Calculated properties

crystal	space group	functional	result	measured
VAu2 intermetallic	Cmcm	HSEsol	spin moment of V 2.32 μB	-
Heusler VRu2Si	-	BEEF-vdW	spin moment of V 0.86 μB	-
BaV6O11 (barium vanadium oxide)	P63/mmc	MS2	spin moment of V 1.41 μB	-
orthorhombic IrV	-	AM05	spin moment of V 0.00 μB	-
V6O13 (vanadium oxide)	C2/m	r2SCANh	spin moment of V 0.79 μB; spin moment of O 0.20 μB	-
GaV4S8	F-43m	r2SCAN	spin moment of V 1.16 μB	GaV4S8 (R3m): ordered moment 0.3 μB (for V, the larger of two sites' moments, at 1.5 K, by neutron diffraction, on a powder)
layered VLiO2	R-3m	BEEF-vdW	spin moment of V 1.35 μB	-
V2CAs MAX phase	-	BEEF-vdW	spin moment of V 0.00 μB	-
karelianite (V2O3)	-	AM05	spin moment of V 0.80 μB	ordered moment 1.2 μB (for V)
hexagonal VSi2	-	HSE06+D3	spin moment of V 0.37 μB	-
AlV4S8 (aluminum vanadium sulfide)	F-43m	revPBE	spin moment of V 1.08 μB	-
V5Ge3 (vanadium germanide)	I4/mcm	r2SCAN	spin moment of V 1.10 μB	-
D8m V5Si3	-	optB86b-vdW	spin moment of V 0.00 μB	-
NaV2O4 (sodium vanadium oxide)	C2/c	B3LYP	spin moment of V 1.15 μB	-
1T-VSe2	-	HSE06	spin moment of V 1.30 μB	-
A15 V3Ge	-	PBE+D3	spin moment of V 0.00 μB	-
NaVSi2O6	C2/c	PBE0	spin moment of V 1.52 μB	-
D022 Pt3V	-	PBE0	spin moment of V 1.78 μB; spin moment of Pt 0.29 μB	Pt3V (phase not stated): ordered moment 1 μB (for V, 1.7 K, atomically ordered)
rock salt VN	-	r2SCAN+D4	spin moment of V 1.03 μB	-
A15 GaV3	-	PBEsol	spin moment of V 0.07 μB	-
C15 V2Zr	-	PBE+D3	spin moment of V 0.00 μB	-
Heusler SnVNi2	-	r2SCAN	spin moment of V 1.59 μB	-
α′-V2NaO5	-	HSEsol	spin moment of V 0.38 μB	-
Rh2VSn intermetallic	I4/mmm	HSE06	spin moment of V 2.03 μB	-